Calculated properties

Calculations on 2H-CuScO2 in P63/mmc with DFT-PBEsol yield a computed Eg (direct) of 2.432 eV. Experiment gives CuScO2 (3-layer polytype, R-3m) an optical gap of 3.88 eV (powder, UV-vis absorption spectra).
Calculations on hexagonal AlB₅N₆ in P6̄2m (at 1.5 GPa) with HSE06@PBE yield a computed energy gap of 5.2 eV.
Calculations on tetragonal ZnCoTe₂ in P4̄m2 (+1.5% biaxial strain in the (001) plane) with B3LYP yield a computed energy gap of 2.3 eV.
With DFT-r2SCAN, we obtain for HfTiO4 in Pmmm (+1% biaxial strain in the (001) plane) a computed Eg (direct) of 2.247 eV.
Calculations on orthorhombic Ti₃TaSi₄ in Pmmm (-1.5% uniaxial strain along [100]) with DFT-PBEsol yield a density of states within about 0.2 eV of the Fermi energy of 0.568 states/eV per atom, an energy difference ΔE with respect to the unstrained lattice of 1.561 meV per atom and a uniaxial tensile stress (negative in compression) of -2.453 GPa.
Calculations on tetragonal Zr₂N in P4₂/mnm (+3.6% uniaxial strain along [001], other dimensions held) with DFT-r2SCAN yield a density of states within about 0.2 eV of the Fermi energy of 0.470 states/eV per atom, an energy difference ΔE with respect to the unstrained lattice of 22.77 meV per atom and a uniaxial tensile stress (negative in compression) of 12.18 GPa.
With DFT-PBE, we obtain for orthorhombic Ni₂Pt₃Fe in Pmmm (+0.5% biaxial strain in the (001) plane) an average volume per atom of 14 Å^3/atom.
Calculations on monoclinic SiGe₅N₈ in Pm with PET-OMAD-S+D3(BJ) (machine-learned potential) yield an average volume per atom of 12 Å^3/atom.
Calculations on ZrSi5N8 in I-4 with GFN1-xTB (tight binding) (remark: without LO-TO splitting) yield a highest optical phonon frequency at Γ of 839 cm^-1.
Calculations on cubic InCe₃ in Pm3̄m with DFT-PBEsol yield a computed energy gap of 0.0 eV. Experiment gives InCe3 (Cu3Au type, Pm-3m) a band gap of 0 eV (a metal, no gap).
With PBE+D3(BJ), we obtain for hexagonal beryllium in P6₃/mmc a density of states within about 0.2 eV of the Fermi energy of 0.049 states/eV per atom.
With DFT (LDA), we obtain for Sr2ZrTiO6 in I4/m (remark: doubtful: it includes the strain energy of another functional's geometry) a formation energy per atom of -3.6 eV per atom.
Calculations on tetragonal MgGeSi₂N₄ in I4̄ with DFT-PBE yield a unit-cell parameter a of 4.849 Å, a unit cell dimension c of 7.920 Å, a ρ_calc of 3.730 g/cm^3 and a mean nearest-neighbour distance of 1.881 Å.
Calculations on orthorhombic PtCo in Imm2 with MACE-MPA-0 (machine-learned potential) yield an average volume per atom of 14 Å^3/atom. As measured, PtCo (P4/mmm) has a volume of 13.34 Å³/atom (diffraction).
Calculations on orthorhombic GeSnSe₄ in Imma (on the lattice of TiSnSe4) with DFT-r2SCAN yield a density of states within about 0.4 eV of the Fermi energy of 0.158 states/eV per atom.
With SevenNet-l3i5 (machine-learned potential), we obtain for monoclinic ZnHg₃MgTe₅ in Cm a bulk modulus B0 of 36 GPa.
Calculations on rhombohedral Zn₃Mg₂O₅ in R3m (-1% biaxial strain in the (10-10) plane) with DFT-PBEsol yield a unit-cell parameter a of 3.250 Å, a unit cell dimension c of 38.92 Å, a ρ_calc of 4.593 g/cm^3, a mean nearest-neighbour distance of 1.963 Å, a minimum first-shell coordination distance d_min of O of 1.959 Å and a distance from O to its farthest first-shell neighbor of 1.980 Å.
With PBE+D3(BJ), we obtain for monoclinic SnVS₄ in P2/m (remark: not the ground state) an average volume per atom of 19 Å^3/atom.
With DFT-PBE, we obtain for hexagonal Ga₄Ag in P6̄m2 a density of states within about 0.2 eV of the Fermi energy of 0.327 states/eV per atom.
Calculations on rock-salt PbTe in Fm-3m (+2.4% biaxial strain in the (111) plane, other dimensions held) with DFT-HSE06 yield a computed Eg (direct) of 1.103 eV. When unstrained PbTe (rocksalt, Fm-3m) is measured, the smallest direct gap is 0.32 eV (300 K, direct).
Calculations on rock-salt HfC in Fm-3m with optB86b-vdW yield a formation energy per atom of -1.1 eV per atom. Measurements on HfC (Fm-3m) find a formation enthalpy of -230.1 kJ/mol (298 K).
With DFT-r2SCAN, we obtain for monoclinic GeSO₃ in P2₁/m a formation energy per atom of -1.1 eV per atom.
Calculations on monoclinic Hg₄SSeTe₂ in P2/m with DFT-PBE yield a ρ_calc of 9.319 g/cm^3, a mean nearest-neighbour distance of 2.914 Å, a unit-cell parameter a of 7.236 Å, a unit-cell edge length b of 4.136 Å, a unit cell dimension c of 7.363 Å and a β (conventional cell) of 109.1 degrees.
Calculations on trigonal Sn₂CGe in P3m1 (+2% uniaxial strain along [0001], other dimensions held) with DFT-PBE yield a density of states within about 0.2 eV of the Fermi energy of 0.266 states/eV per atom, an average band velocity magnitude at EF of 3.930 10⁵ m/s, an energy difference ΔE with respect to the unstrained lattice of 4.131 meV per atom and a uniaxial tensile stress (negative in compression) of 2.785 GPa.